First-principles data

crystal, space group, system, functional, volume per atom [A^3/atom], measured
ordered LuGaPSb₀.₅As₀.₅, P2, -, r2SCAN+rVV10, 22.9, -
CrB-type NbB, Cmcm, -, DFT-PBEsol, 11.2, volume = 11.39 Å³/atom (diffraction)
strontium zinc indium silicide SrZn₂InSi, C2, -, OFR2, 20.8, -
hafnium silicide Hf₂Si, I4/mcm, uniaxial [110] strain of +2%, rev-vdW-DF2, 18.8, -
intermetallic Hf₂GaBi₃, P4̄m2, -, AM05, 23.4, -
MgB₂GeN₄, I4̄2m, -, PET-OMat-S (machine-learned potential), 8.7, -
ordered Cd₀.₂₅Hg₀.₂₅Zn₀.₅Se, P4̄2m, -, DFT-PBEsol, 25.2, -
barium tin fluoride BaSnF₆, R3̄m, -, DFT (r2SCAN), 15.1, -
Al₄Se₃O₂, C2/m, -, DFT (r2SCAN), 16.3, -
CaRhNiSi2, I-4m2, +1.2% uniaxial strain along [110], hybrid DFT (HSE06), 15.8, -
ordered Mg₀.₂₅Zn₀.₇₅S, P4̄3m, "biaxial ε∥ = -1.5%, (001) plane", OFR2, 19.8, -
MgScZn4, Pmmm, -, PET-OMat-S (machine-learned potential), 17.4, -
intermetallic Zr₂TiNb₆, Fmmm, under 9 GPa, PET-MAD-S 1.6 (machine-learned potential), 17.8, -
Mg3IrAu2, P4/mmm, -, DFT (r2SCAN), 16.5, -
scandium zirconium tin nitride ScZrSnN, P3̄m1, -, DFT-PBEsol, 16.7, -
silver tin phosphide AgSnP, R3m, -, SOGGA, 26.0, -
intermetallic IrPd₃Al₄, P4/mmm, -, DFT (r2SCAN), 14.0, -
intermetallic PdIn, Pm3̄m, uniaxial [110] strain of -0.8%, mBEEF, 17.2, -
ordered ScGa₀.₅Al₁.₅, R3̄m, -, DFT-PBEsol, 17.5, -
LaAlSeS, Pm, -, mBEEF, 23.5, -
L12 TiPt3, Pm-3m, -1% uniaxial strain along [111], EAM (force field), 15.5, unstrained TiPt3 (Pm-3m): volume = 14.80 Å³/atom (diffraction)
ordered Cd₀.₄Hg₀.₄Zn₀.₂S, I4̄m2, "biaxial ε∥ = -1.5%, (001) plane", PET-OMat-S (machine-learned potential), 24.9, -
intermetallic La₂Cu, P3̄m1, -, hybrid DFT (HSE06), 30.8, -
In₂AlGa₃As₄Sb₂, Cm, -, MACE-MPA-0 (machine-learned potential), 27.8, -
intermetallic ZnSc₂Au, Fm3̄m, -, r2SCAN-L, 19.0, -
PdNi2InSb, P3m1, -, r2SCAN+rVV10, 16.1, -
intermetallic RuNiCuAl₂, I4mm, uniaxial [110] strain of +2.4%, DFT (r2SCAN), 12.5, -
calcium aluminum oxide Ca₂AlO₄, I4/mmm, -, rMS-RPBEl, 12.0, -
yttrium vanadium oxide YVO₄, I4₁/amd, -, DFT (LDA), 12.6, volume = 13.28 Å³/atom (diffraction)
AlAsO₄, P2₁, -, HISS+SOC, 17.1, "AlAsO4 (P3121): volume = 13.63 Å³/atom (293 K, diffraction)"
strontium silver phosphide SrAgP, P6̄m2, -, SevenNet-0 (machine-learned potential), 24.0, SrAgP (P63/mmc): volume = 23.09 Å³/atom (diffraction)
intermetallic CrAg₈, I4/mmm, -, DFT (r2SCAN), 17.2, -